DFT results

Experiment gives Fe3Pt (Pm-3m) a saturation moment per atom of 2.15 μB. With r2SCAN with spin–orbit coupling, we obtain for L12 Fe3Pt (#221) a spin magnetization μ₀M of 2.07 T.

With r2SCAN+rVV10, we obtain for C6H8Cl2N2Pt (P2/c) a VB1–VB2 splitting of 1.21 eV.

With r2SCAN, we obtain for Li2AgZnF8 (#65) a zz component of the Li electric-field-gradient tensor in its principal axis system of -0.03 ×10²¹ V/m², a zz component of the Ag electric-field-gradient tensor in its principal axis system of 9.18 ×10²¹ V/m², an EFG asymmetry (Ag) of 0.27, a zz component of the Zn electric-field-gradient tensor in its principal axis system of -4.59 ×10²¹ V/m², an EFG asymmetry (Zn) of 0.83 and a Zn NQCC (absolute value) of 13.5 MHz.

Calculations on In8GaSn2 (#71) with r2SCAN yield an unscreened free-electron (Drude) plasma energy of 6.56 eV, a smallest principal Drude plasma energy ħω_p of 6.41 eV, a lowest plasmon frequency of 11.58 eV, a quasi-static Q_LSPR (−ε1/ε2) at 633 nm of 1.7, a solar-weighted absorptance of an optically thick sample of 13 % and a T_lum (film thickness 10 nm) of 13 %.